Ca3Pt5Al6 (Pmmn, #59); r2SCAN; volume: 18.1 Å³/atom
Sm2Cu(SO4)2(TeO3)2 (P-1, #2); r2SCAN; volume: 13.8 Å³/atom; vs observed: volume = 13.80 Å³/atom (298 K, diffraction)
BaYb2Sb2 (P-3m1); r²SCAN+rVV10; volume: 37.6 Å³/atom
Mn2InO5 (Pbam, #55); r²SCAN+U; volume: 10.7 Å³/atom
CaCo4Sn2Ge4 (I-42m, #121); r2SCAN; volume: 16.3 Å³/atom
Rb5NdO4 (Pmmn, #59); r²SCAN+rVV10; volume: 25.5 Å³/atom
NbSb2 (I4/mcm); r2SCAN; volume: 22.2 Å³/atom; vs observed: NbSb2 (C2/m): volume = 22.35 Å³/atom (diffraction)
La2Pd6GaSi (Pmmn); r2SCAN; volume: 19.9 Å³/atom
FeCo8Ir2 (C2/m, #12); r2SCAN; volume: 11.7 Å³/atom
CuAu8Ge2 (C2/m, #12); r2SCAN; volume: 17.5 Å³/atom
RbLiPuCl5 (C2/c, #15); r²SCAN+U; volume: 31.9 Å³/atom
Ce2Zn6Ge3 (P-62m); r2SCAN; volume: 18.8 Å³/atom; vs observed: volume = 19.10 Å³/atom (diffraction)
Rh2AgZn3 (P4/mmm, #123); r2SCAN; volume: 14.0 Å³/atom
ZnP4O11 (P-1); r2SCAN; volume: 12.4 Å³/atom; vs observed: ZnP4O11 (P21/c): volume = 12.82 Å³/atom (diffraction)
Ca2ZrNi9 (R-3m, #166); r2SCAN; volume: 13.7 Å³/atom
ordered Sn0.5Ge0.5Sb (R-3m, #166); r²SCAN+rVV10; volume: 26.0 Å³/atom
LiScI4 (C2/m, #12); r²SCAN+rVV10; volume: 34.0 Å³/atom
Bi2SeCl2 (C2/m, #12); r²SCAN+rVV10; volume: 30.4 Å³/atom
Rb3CrCl6 (R-3c); r²SCAN+U+rVV10; volume: 30.6 Å³/atom
AlSnS2 (P3m1, #156); r²SCAN+rVV10; volume: 20.7 Å³/atom
AgZrVO5 (C2/c, #15); r2SCAN; volume: 14.4 Å³/atom
Pd4Ag5 (I4/mmm, #139); r2SCAN; volume: 16.1 Å³/atom
FePd9Sn2 (P4/mmm, #123); r2SCAN; volume: 15.5 Å³/atom
Mn5Fe5Si2C2 (Cmcm, #63); r2SCAN; volume: 11.0 Å³/atom